Simulation summary

- In2Ga3As5 in I-4m2, no. 119: r²SCANh volume 24.8 Å³/atom
- AcKSe2 in R-3m, no. 166, (0001) in-plane biaxial strain of -3%, no out-of-plane cell relaxation: DFT (r2SCAN) mean distance to the nearest neighbour 3.147 Å, shortest distance from K to its first shell of neighbours 3.309 Å, longest distance from K to its first shell of neighbours 3.309 Å
- In3PAs2 in Cmc21: B3LYP theoretical band gap 1.02 eV [experiment: In3PAs2 (alloy, F-43m): band gap 0.7 eV (0 K, transmission edge and photoluminescence)]
- orthorhombic CuGeO3 in Pmma, -0.5% biaxial strain in the (001) plane: MGGAC (remark: not the ground state) largest spin moment on one atom 0.735 μB
- CuGa2S4 in I-4, no. 82: DFT (r2SCAN) (remark: without LO-TO splitting) highest zone-center phonon 353 cm-1
- ZrCdGa2 in P4/mmm, no. 123: hybrid DFT (HSE06) theoretical band gap 0.00 eV
- tetrarooseveltite (bismuth arsenate), -1.5% isotropic strain within the (110) plane: PET-OMat-S (machine-learned potential) energy relative to the unstrained cell 3.489 meV/atom, mean in-plane stress, positive in tension -2.967 GPa
- Sc4Ti2MgZnN2 in I4/mmm, no. 139: PBEsol+DMFT largest lasting moment of a d shell in the paramagnet 0.210 μB, largest instantaneous moment of a d shell 1.633 μB, mass enhancement of the quasiparticles 1.160